formula & symmetry & case & functional & remark & result & expt. \\
\hline
MgSnAs$_2$ & R3m, #160 & tellurium at the arsenic position (next to 3 Mg and 1 Sn), 1-in-14 replacement & r2SCAN+D3(BJ) & - & substitution energy E$_{sub}$ -0.32 eV & - \\
Hf2ZrCN2 & Imm2 & - & DFT-r2SCAN & - & density of electronic states g(E) within roughly 0.4 eV on either side of the Fermi level 0.238 states/eV per atom & - \\
orthorhombic ZnSb (0 1 0) & Pbca, #61 & slab thickness = 3.8 Å & DFT-PBEsol & - & avg. NN distance r$_{NN}$ 2.542 Å; height difference between the highest and lowest nuclei in the film 2.128 Å; minimum nearest-neighbour distance 2.493 Å & - \\
Ni$_6$SiSe$_2$ (1 0 0) & I4mm, #107 & slab thickness = 5.3 Å & DFT-PBE & - & density of electronic states g(E) within roughly 0.2 eV on either side of the Fermi level 0.951 states/eV per atom & - \\
InGa$_3$Al$_2$N$_6$ & P3m1, #156 & neutral nitrogen vacancy (site 1 of 6), 36-site supercell & PBE+D3(BJ) & doubtful & total spin magnetic moment of the cell 0.122 μB; largest on-site spin moment 0.025 μB & - \\
Ni2ZrTiO6 & R3 & - & DFT-PBE & - & largest on-site spin moment 1.551 μB & - \\
α′-Ag$_3$In & Pm-3m, #221 & - & DFT-r2SCAN & doubtful: the k-mesh, or the interpolation on it, may be too coarse & density of electronic states g(E) within roughly 0.4 eV on either side of the Fermi level 0.326 states/eV per atom & - \\
CoFe (10-10) & R-3m, #166 & slab thickness = 5.7 Å & DFT-PBE & - & magnetic moment per atom 2.18 μ_B/atom & - \\
high-temperature clinoenstatite (MgSiO$_3$) & - & - & PBEsol+D3(BJ) & - & calculated lowest direct band-gap energy E$_{dir}$ 4.560 eV & MgSiO3 (enstatite, Pbca): band gap = 8.8 eV (300 K, normal-incidence specular reflectance) \\
ordered Cd$_{0.5}$Zn$_{0.5}$Se & Pmc2$_1$, #26 & neutral cadmium vacancy, 32-site supercell & HSE03 & - & calculated widest DOS gap near the Fermi level E$_F$ 1.389 eV; calculated HOMO-LUMO energy gap ΔE$_{HL}$ 0.000 eV; total spin magnetic moment of the cell 2 μB; largest on-site spin moment 0.228 μB & undoped Cd0.5Zn0.5Se (alloy, F-43m): band gap = 2.1 eV (experimental value quoted from Adachi's 2009 compilation) \\
ordered Sn$_{0.25}$Ge$_{0.25}$Si$_{0.5}$O$_2$ & Imm2, #44 & - & SevenNet-l3i5 (machine-learned potential) & - & Γ-point frequency of the computational cell's topmost phonon branch 870.1 cm-1 & - \\
SnSeTe & P3m1 & sheet, 1 layer & PBEsol+D3(BJ) & doubtful & work function Φ 4.87 eV & - \\